First-principles data

With PET-OMat-S (machine-learned potential), we obtain for a neutral zinc vacancy defect (Vac_Zn) (4-fold site) in CaPd2Zn2 (space group No. 139) (30-site supercell, all Δμ = 0 relative to the elemental phases) a formation energy of 1.07 eV.

With HSE06 hybrid DFT, we obtain for Mg2NiO3 (space group No. 164) a volume of 9.2 Å³/atom.

With r2SCAN meta-GGA, we obtain for Cd12Hg4PS15 (space group No. 44) (remark: doubtful) a largest spin moment on one atom of 0.130 μB.

Calculations on AuNZr3 (space group No. 221) with r2SCAN meta-GGA yield a Poisson's ratio (Hill average) of 0.292, a longitudinal speed of sound in a polycrystal of 5.516 km/s, a transverse speed of sound in a polycrystal of 2.988 km/s and an elastic Debye temperature of 381.8 K.

With r2SCAN meta-GGA, we obtain for the (1 0 0) surface of Co2P2Y (space group No. 129) (d_slab = 3.9 Å) (remark: doubtful) a spin polarisation near the Fermi level of -4.80 %.

Calculations on Ba2Li3N4Ta (space group No. 15) with HSE06 hybrid DFT yield a calculated band gap of 3.43 eV.

Calculations on Pt2RhZn (space group No. 166) with r2SCAN+D3(BJ) yield a net magnetic moment of 0.34 μB/atom.

Calculations on an antimony dopant on a selenium site (Sb_Se) in Cd6MgSeTe6 (space group No. 160) (substituted fraction x = 1/4) with DD-RSH-CAM yield a calculated widest gap near the Fermi level of 0.879 eV, a calculated gap between filled and empty levels of 0.561 eV, a net spin moment of the cell of 1 μB and a largest spin moment on one atom of 0.314 μB.

With r2SCAN meta-GGA, we obtain for neutral iron on the palladium site (Fe_Pd) (site 4 of 5) in FeNbPd14 (space group No. 123) (32-site supercell, all Δμ = 0 relative to the elemental phases) a formation energy of -0.08 eV.

Calculations on a lead dopant on a tin site (Pb_Sn) (site 3 of 3) in ordered Sn0.25Si0.75 (space group No. 6) (substituted fraction x = 1/6) with HSE06 hybrid DFT yield a substitution energy of 0.69 eV.

Calculations on Zn substituting for Hg (site 1 of 2) in LiHg2AlSe4 (space group I-4) (1 in 10) with N12-SX yield a calculated widest gap near the Fermi level of 2.004 eV and a calculated gap between filled and empty levels of 2.004 eV.

Calculations on the (1 0 0) surface of Al6AsSb5 (space group No. 5) (d_slab = 6.4 Å) with mBEEF (remark: doubtful: it includes the strain energy of another functional's geometry) yield a surface energy of 0.71 J/m2.

Calculations on a tin dopant on an indium site (Sn_In) (site 3 of 3) in In3N7Sc4 (space group No. 44) (substituted fraction x = 1/6) with r2SCAN+rVV10 yield a substitution energy of 0.99 eV.

With DFT (PBEsol), we obtain for the (1 0 0) surface of La2Mg (space group No. 63) (d_slab = 5.7 Å) a work function of 3.03 eV.

When PdS2 (Pbca) is measured, the band gap is 0.7 eV. With HSE06+D3(BJ), we obtain for 1T-palladium disulfide a calculated band gap of 0.00 eV.

Calculations on the (0 0 1) surface of Cu4Hf2Ni3 (space group No. 12) (d_slab = 6.0 Å) with r2SCAN meta-GGA yield a density of states within about 0.2 eV of the Fermi level of 0.774 states/eV per atom.